Calculated properties

Crystal & Space group & System & Theory & Remark & Result & expt. \\
\hline
Hf4CN3 & R-3m & wavelength: 800, thickness: 10 & GGA-PBEsol & - & lowest principal plasma energy 6.36 eV; ratio of the two largest principal plasma energies (smaller/larger) 1; reflectivity at 800 nm 94 %; LSPR quality factor −ε′/ε″ (λ = 800 nm) 6.50; color coordinate L* 87; red–green coordinate a* 2 & - \\
NiCu6H2 & R-3m, #166 & - & r²SCAN & - & magnetic moment per atom 0.00 μ_B/atom & - \\
CaBePH & P3m1, #156 & - & HSE & - & calculated energy band gap 1.80 eV & - \\
PbO & P213, #198 & - & HSE & - & calculated minimum direct band gap 3.13 eV; calculated band-gap energy (incl. SOC) 2.87 eV & PbO (P4/nmm): smallest direct gap = 2.84 eV (300 K, optical absorption); PbO (litharge (α, tetragonal), P4/nmm): band gap = 1.9 eV \\
Al2GeSiS2 & P21/m & - & a calculation of effective masses (r²SCAN on HSE06's structure, without spin-orbit coupling) & or more & maximum eigenvalue of the hole effective-mass tensor 50 m_e & - \\
CaSnO3 & R-3, #148 & - & HSE & - & calculated minimum direct band gap 5.07 eV & - \\
Ni2In3 & P-3m1 & - & r²SCAN & - & solar absorptance αs (flat surface) 45 %; LSPR quality factor −ε′/ε″ (λ = 532 nm) 0.00; reflectivity at 532 nm 49 %; daylight transmittance at a film thickness of 10 nm 25 %; polarization-dependent reflectance difference (532 nm) 2 points; ratio of the two largest principal plasma energies (smaller/larger) 1 & - \\
Li3AgH & Pm-3m & - & r²SCAN & - & calculated density 3.35 g/cm3; E_compound − E_competing phases 77 meV/atom; cohesive energy (E_coh) 2.18 eV atom⁻¹; N(EF) 0.28 per eV per atom & - \\